Simulation summary

SnS₂ (Fd3̄m, #227)
functional: DFT (PBE)
volume: 24.4 Å³ per atom

calcite-type FeCO₃, spin polarisation off
functional: DFT (PBEsol)
volume: 8.0 Å³ per atom
lab value: FeCO3 (R-3c): volume 9.77 Å³/atom (diffraction)

VTiSi (R3m, #160)
functional: PET-OMat-S (machine-learned potential)
volume: 15.7 Å³ per atom

Al₆CoNi₃ (P3m1, #156)
functional: PET-OMat-S (machine-learned potential)
volume: 13.8 Å³ per atom